Simulation summary

1. Pt (R3̄m): PBEsol volume 15.1 Å³ per atom; vs lab value: Pt (Fm-3m): volume 15.09 Å³/atom (diffraction)
2. Ag₃BiSe₄ (I4̄2m), -1.2% biaxial strain parallel to (001): vdW-DF-cx volume 28.0 Å³ per atom
3. Ta₃Zr₂Fe₂ (C2/m), +1.2% biaxial strain parallel to (001): PET-OMAD-S (machine-learned potential) volume 17.1 Å³ per atom
4. HfZrSnSe₆ (R3): HSE06+D3 volume 26.4 Å³ per atom
5. Sm₂CrMoO₈ (I4̄m2), uniaxial [001] strain of +1.5%: PBEsol volume 14.8 Å³ per atom
6. CoCu4Al7 (Cmm2): MACE-MPA-0 (machine-learned potential) volume 14.2 Å³ per atom
7. CsRb₂CdF₅ (Immm), -0.75% biaxial strain parallel to (100): PET-OMat-S+D3(BJ) (machine-learned potential) volume 21.2 Å³ per atom
8. La₂Pt₃Hg₃ (Amm2), -0.8% biaxial strain parallel to (001): r2SCAN volume 23.0 Å³ per atom